Simulation summary

formula, space group, case, theory, remark, result, observed
SrFeO2, "P4/mmm, No. 123", -, DFT (PBEsol), -, density 5.654 g/cm³; mean distance to the nearest neighbour 2.092 Å; lattice constant a 3.849 Å; lattice constant c 3.479 Å; mean distance from the Sr site to its 8 nearest neighbours 2.594 Å, "a = 3.991, c = 3.475 Å (diffraction)"
Si2GeSn, "P-4m2, No. 115", uniaxially strained by -1% along [001], DFT (PBEsol), -, volume 24 Å³/atom, -
K3CuCr2O8, "P-3m1, No. 164", -, SevenNet-0 (machine-learned potential), -, volume 15 Å³/atom, -
FePt, Pm-3m, -, DFT (PBEsol), not the ground state, net magnetic moment 1.7 μB/atom, "FePt (L1_0, P4/mmm): saturation moment per atom = 1.7 μB (approximate value, magnetometry)"
InZrCN, "P4/mmm, No. 123", -, SevenNet-0 (machine-learned potential), without LO-TO splitting, highest zone-center phonon frequency 512 cm-1, -
Ba2FeMoSe6, I4/m, at 6 GPa, MACE-MPA-0 (machine-learned potential), -, volume 23 Å³/atom, -
rutile SnO2, "P4_2/mnm, No. 136", "(001) biaxial strain, ε∥ = +3%, ε⊥ = 0", HSE06@PBE, -, computed smallest direct gap 2.191 eV, unstrained SnO2 (P42/mnm): band gap = 3.6 eV (bulk)
Sn3GeO8, "C2/m, No. 12", "biaxial ε∥ = +1.5%, (010) plane", PET-OMat-S (machine-learned potential), -, volume 12 Å³/atom, -
ilmenite-type MnSnO3, "R-3, No. 148", -, DFT (PBE), -, largest spin moment on one atom 4.818 μB, -
Cu2WS4, -, "2D sheet, in-plane εxx = εyy = +4%", rev-vdW-DF2, -, electron affinity 4.4 eV, -
Hg3ZnS2Se2, "P3m1, No. 156", -, Stillinger-Weber (force field), -, shear modulus (Hill average) 23.96 GPa; Young's modulus (Hill average) 64.03 GPa; elastic constant C11 98.77 GPa; elastic constant C12 51.26 GPa; elastic constant C13 45.29 GPa; elastic constant C33 104.6 GPa, -
BaCaCu2Se4, "P4/mmm, No. 123", -, DFT (PBE), without LO-TO splitting, highest zone-center phonon frequency 210 cm-1, -
CdZnO2, Pmc21, P1 order with 67% unlike pairs, DFT (PBEsol), -, volume 14 Å³/atom, -
YScInN3, "P3m1, No. 156", -, HSE06 hybrid DFT, -, computed band gap 2.3 eV, -
cubic Li3Bi, Fm-3m, -, MS2, -, hole mass (harmonic mean over directions) 0.214 m_e, -
orthorhombic NiGe, -, uniaxially strained by -0.5% along [001], PET-MAD-S 1.6 (machine-learned potential), -, volume 13 Å³/atom, unstrained NiGe (Pnma): volume = 13.40 Å³/atom (diffraction)